Simulation summary

triclinic Ga4TeS3 [P1, No. 1] by rev-vdW-DF2 => mean atomic volume 24.3 Å3/atom
CuGaTe2 [Pm], +0.8% biaxial strain in the (001) plane by rev-vdW-DF2 => mean atomic volume 26.0 Å3/atom
CuHfF6 [R-3] by GGA-PBEsol => mean atomic volume 15.3 Å3/atom
hexagonal CdO [P6_3/mmc, No. 194] by MS0 => mean atomic volume 13.3 Å3/atom; vs observed: CdO (Fm-3m): volume 12.94 Å³/atom (diffraction)